{"compound": "TaMo2Mn intermetallic", "space_group": "Immm", "method": "TM", "formation energy from the elements [eV/atom]": 0.0}
{"compound": "TiSnS4 (titanium tin sulfide)", "space_group": "I-4", "method": "r2SCAN+rVV10", "remark": "doubtful: it includes the strain energy of another functional's geometry", "formation energy from the elements [eV/atom]": -0.9}
{"compound": "Sc3PtGa2Al3 intermetallic", "space_group": "P-62m", "method": "r²SCAN", "formation energy from the elements [eV/atom]": -0.9}
{"compound": "V4ZnAlC2 (vanadium zinc aluminum carbide)", "space_group": "P-6m2", "method": "HSE06", "remark": "doubtful: it includes the strain energy of another functional's geometry", "formation energy from the elements [eV/atom]": -0.6}
{"compound": "MgY2Li", "space_group": "P4mm", "method": "AM05", "formation energy from the elements [eV/atom]": 0.0}
{"compound": "Pb2C (lead carbide)", "space_group": "I-4m2", "method": "r²SCAN", "formation energy from the elements [eV/atom]": 1.0}
{"compound": "Al4 As4 Ga4 P3 Sb1", "space_group": "Pm", "method": "HSE06", "formation energy from the elements [eV/atom]": -0.5}
{"compound": "YLaIrZn intermetallic", "space_group": "F-43m", "method": "PBEsol+SOC", "formation energy from the elements [eV/atom]": -0.5}
{"compound": "As3 P1 Te6", "space_group": "Pm", "method": "BEEF-vdW", "formation energy from the elements [eV/atom]": 0.1}
{"compound": "B4 In1 P4 Sb1", "space_group": "I-4", "method": "LAK", "remark": "doubtful: it includes the strain energy of another functional's geometry", "formation energy from the elements [eV/atom]": -0.1}
{"compound": "tin disulfide (SnS2)", "space_group": "Fd-3m", "method": "GGA-PBEsol", "formation energy from the elements [eV/atom]": -0.4, "observed": "SnS2 (P-3m1): formation enthalpy -154 kJ/mol (298 K)"}
{"compound": "silver selenide (Ag2Se)", "space_group": "P212121", "method": "PET-OMAD-S+D3(BJ) (machine-learned potential)", "remark": "doubtful: it relaxed to a cell whose proportions differ from the given one's by over 8%", "formation energy from the elements [eV/atom]": 0.0, "observed": "formation enthalpy -43 kJ/mol (298 K, thermochemical tables)"}
{"compound": "silver zinc tin sulfide (Ag2ZnSnS4)", "space_group": "I-42m", "method": "optB86b-vdW", "remark": "doubtful: it includes the strain energy of another functional's geometry", "formation energy from the elements [eV/atom]": -0.4}
{"compound": "SnSiO4", "space_group": "P2/c", "method": "BEEF-vdW", "formation energy from the elements [eV/atom]": -2.1}
{"compound": "Ta3Mo4 intermetallic", "space_group": "R-3m", "method": "HSE06", "remark": "doubtful: it includes the strain energy of another functional's geometry", "formation energy from the elements [eV/atom]": -0.2}
{"compound": "InGa5P3Sb3", "space_group": "P3m1", "method": "r2SCAN+rVV10", "remark": "doubtful: it includes the strain energy of another functional's geometry", "formation energy from the elements [eV/atom]": -0.2}
{"compound": "K2AlF5", "space_group": "P4/mmm", "method": "GGA-PBEsol", "formation energy from the elements [eV/atom]": -3.3}
{"compound": "Ga4 Ge1 P2 Se1", "space_group": "I-42m", "method": "SevenNet-0 (machine-learned potential)", "formation energy from the elements [eV/atom]": -0.4}
{"compound": "beryllium peroxide (BeO2)", "space_group": "Pa-3", "method": "SevenNet-0 (machine-learned potential)", "formation energy from the elements [eV/atom]": -1.4}
{"compound": "NbNi2", "space_group": "Cmcm", "method": "MACE-MPA-0 (machine-learned potential)", "formation energy from the elements [eV/atom]": -0.3}
{"compound": "AgZrSe2 (silver zirconium selenide)", "space_group": "P-3m1", "method": "PET-MAD-S 1.6 (machine-learned potential)", "formation energy from the elements [eV/atom]": -1.0}
{"compound": "As1 Au4 Ca4 P3", "space_group": "Fmm2", "method": "r2SCAN+SOC", "formation energy from the elements [eV/atom]": -1.0}
{"compound": "HfPtCuIn intermetallic", "space_group": "F-43m", "method": "LDA", "formation energy from the elements [eV/atom]": -0.6}
{"compound": "LuInNb2O8 (lutetium indium niobium oxide)", "space_group": "Cm", "method": "HSE06", "formation energy from the elements [eV/atom]": -2.8}
{"compound": "Cd2Si", "space_group": "Fm-3m", "method": "r²SCAN", "formation energy from the elements [eV/atom]": 0.2}
{"compound": "TiMoSb (titanium molybdenum antimonide)", "space_group": "I4mm", "method": "r2SCAN+SOC", "formation energy from the elements [eV/atom]": -0.2}
{"compound": "TiTa2W5", "space_group": "I4/mmm", "method": "r²SCAN", "formation energy from the elements [eV/atom]": -0.1}
{"compound": "In2Al5P7", "space_group": "I-4m2", "method": "rMS-RPBEl", "remark": "doubtful: it includes the strain energy of another functional's geometry", "formation energy from the elements [eV/atom]": -0.5}
{"compound": "MoCoRh5Ga intermetallic", "space_group": "Pmmm", "method": "HSE06", "formation energy from the elements [eV/atom]": -0.3}
{"compound": "Ge1 In2 N4 Zn1", "space_group": "Pm", "method": "r²SCAN", "formation energy from the elements [eV/atom]": -0.1}
{"compound": "Al5 In3 P6 Sb2", "space_group": "R3m", "method": "PET-MAD-S 1.6 (machine-learned potential)", "formation energy from the elements [eV/atom]": -0.4}
{"compound": "PtTiGa intermetallic", "space_group": "P63/mmc", "method": "MACE-MPA-0 (machine-learned potential)", "formation energy from the elements [eV/atom]": -0.5}